First-principles data

ReCo3 (space group P6_3/mmc, no. 194), cell parameters taken from ReIr3
functional: GGA-PBEsol
spin polarization near the Fermi level: 5.85 %
shear modulus (VRH average): 61.22 GPa
Hill Young's modulus E_H: 117.1 GPa
elastic stiffness coefficient c11: 93.79 GPa
elastic stiffness coefficient c12: -13.95 GPa
elastic stiffness coefficient c13: -3.27 GPa

Te2SbAsCl2 (space group Cm, no. 8), cell parameters taken from Te2BiAsCl2
functional: PET-MAD-S 1.6+D3(BJ) (machine-learned potential)
bulk modulus: 14 GPa

Rb2LiAuH6 (space group I4/mmm)
functional: PET-MAD-S 1.6 (machine-learned potential)
bulk modulus: 16 GPa

V5Ge3 (space group P6_3/mcm, no. 193), +2% [1-100] uniaxial strain, lateral dimensions fixed
functional: r2SCAN meta-GGA
remark: doubtful
density of states within about 0.4 eV of the Fermi energy: 0.696 states/eV per atom
spin polarization near the Fermi level: 17.04 %
maximum site-projected spin moment: 1.223 μ_B
ΔE vs. the undeformed cell: 4.653 meV per atom
σ_uniaxial (tensile > 0): 5.530 GPa

MnP-type IrSi (space group Pnma), +1.5% biaxial strain in the (001) plane
functional: TM
volume: 14 Å³/atom
measured: unstrained IrSi (Pnma): volume 13.99 Å³/atom (diffraction)

MoPt2Cu (space group I4/mmm, no. 139)
functional: r2SCAN meta-GGA
volume: 14 Å³/atom

TiCu2Al (space group P4/mmm, no. 123)
functional: GGA-PBEsol
magnetic moment per atom: 0.2 μ_B/atom

LiLu2NbO6 (space group P21/c), on the lattice of LiLa2NbO6
functional: r2SCAN+D3(BJ)
remark: doubtful
conduction-band effective mass: 1.73 m₀

MoSn2S6 (space group P-31m, no. 162)
functional: HSE06 hybrid DFT
remark: doubtful: it includes the strain energy of another functional's geometry
formation energy: -0.4 eV per atom

Sr2AsCl (space group R-3m)
functional: BEEF-vdW
bulk modulus: 27 GPa

HfV3In2C2 (space group P3m1, no. 156)
functional: PET-OMAD-S (machine-learned potential)
formation energy: -0.5 eV per atom

Re3P (space group I-4, no. 82)
functional: BEEF-vdW
remark: doubtful: it includes the strain energy of another functional's geometry
formation energy: 0.0 eV per atom

C5H4P2O3Se2 (space group P-1, no. 2)
functional: r2SCAN+D3(BJ)
computed band gap: 1.8 eV

CoNiGe2 (space group P2_1/m, no. 11)
functional: r2SCAN meta-GGA
formation energy: 0.0 eV per atom

BaSrNH (space group P63mc), on the lattice of BaCaNH
functional: HSE06+BSE
median optical excitation energy: 4.672 eV

Al5N3PAs (space group R3m, no. 160)
functional: rMS-RPBEl
density of states within about 0.2 eV of the Fermi energy: 0.109 states/eV per atom